[r²SCAN] Al2In3AsSb4 (space group R3m), under 2 GPa (remark: without LO-TO splitting): highest zone-center phonon frequency = 362 cm⁻¹
[MACE-MPA-0+D3(BJ) (machine-learned potential)] Sn3CdCaO8 (space group Cm) (remark: without LO-TO splitting): highest zone-center phonon frequency = 606 cm⁻¹
[r²SCAN] Ta3Au (space group Pm-3n), on the lattice of Hf3Au (remark: without LO-TO splitting): highest zone-center phonon frequency = 192 cm⁻¹
[r2SCAN+D4] matlockite-type BaFCl (space group P4/nmm), +1.2% shear strain between [001] and [110] (remark: without LO-TO splitting): highest zone-center phonon frequency = 287 cm⁻¹
[r²SCAN] NiCrO3 (space group R-3) (remark: without LO-TO splitting): highest zone-center phonon frequency = 650 cm⁻¹
[MACE-MPA-0 (machine-learned potential)] Hg4OTe3 (space group P3m1) (remark: without LO-TO splitting): highest zone-center phonon frequency = 431 cm⁻¹
[HSE] HfZrTi2As2 (space group I4mm) (remark: without LO-TO splitting): highest zone-center phonon frequency = 372 cm⁻¹
[r²SCAN] Ga4Se3S5 (space group P1), +2.4% (001) biaxial strain (remark: without LO-TO splitting): highest zone-center phonon frequency = 401 cm⁻¹
[r²SCAN] MgAl4As4Se (space group R3m) (remark: without LO-TO splitting): highest zone-center phonon frequency = 387 cm⁻¹
[PET-OMAD-S (machine-learned potential)] AuCuIn2Te4 (space group I-4) (remark: without LO-TO splitting): highest zone-center phonon frequency = 174 cm⁻¹
[HSE] GaScCa (space group P4/nmm) (remark: without LO-TO splitting): highest zone-center phonon frequency = 235 cm⁻¹
[GGA-PBEsol] CaNa2GeCl6 (space group R3), -0.75% (0001) biaxial strain (remark: without LO-TO splitting): highest zone-center phonon frequency = 241 cm⁻¹
[r²SCAN] Cu3SbS4 (space group P-43m), uniaxially strained by -1.2% along [111] (remark: without LO-TO splitting): highest zone-center phonon frequency = 306 cm⁻¹ [measured: Cu3SbS4 (I-42m): highest zone-centre phonon 340 cm⁻¹ (nanostructure, micro-Raman)]
[PET-OMAD-S+D3(BJ) (machine-learned potential)] B7P2As3Sb2 (space group R3m) (remark: without LO-TO splitting): highest zone-center phonon frequency = 766 cm⁻¹
[rVV10] Cu2SiO3 (space group Cmc21), +1.6% (100) biaxial strain (remark: without LO-TO splitting): highest zone-center phonon frequency = 1053 cm⁻¹
[PET-OMAD-S (machine-learned potential)] SnAgZn2Pd4 (space group P4/mmm) (remark: without LO-TO splitting): highest zone-center phonon frequency = 205 cm⁻¹
[HSE] YAu2Si2 (space group I4/mmm), on the lattice of YCu2Si2 (remark: without LO-TO splitting): highest zone-center phonon frequency = 622 cm⁻¹
[GGA-PBEsol] Sc4PSe3 (space group Pm-3m) (remark: without LO-TO splitting): highest zone-center phonon frequency = 294 cm⁻¹
[GGA-PBEsol] InAl3P2As2 (space group R3m), at 6 GPa (remark: without LO-TO splitting): highest zone-center phonon frequency = 481 cm⁻¹
[PET-OMat-S (machine-learned potential)] Ba2Al7Ge (space group P-4m2) (remark: without LO-TO splitting): highest zone-center phonon frequency = 329 cm⁻¹
[GGA-PBEsol] Fe9Ge (space group C2/m), under 10 GPa (remark: without LO-TO splitting): highest zone-center phonon frequency = 340 cm⁻¹
[PET-OMat-S (machine-learned potential)] AgPtCd6 (space group Amm2) (remark: without LO-TO splitting): highest zone-center phonon frequency = 154 cm⁻¹
[BLYP] PdPtTa2 (space group Cmmm), +1.5% (001) biaxial strain (remark: without LO-TO splitting): highest zone-center phonon frequency = 164 cm⁻¹
[HISS] linzhiite (FeSi2), -2.4% (001) biaxial strain (remark: without LO-TO splitting): highest zone-center phonon frequency = 603 cm⁻¹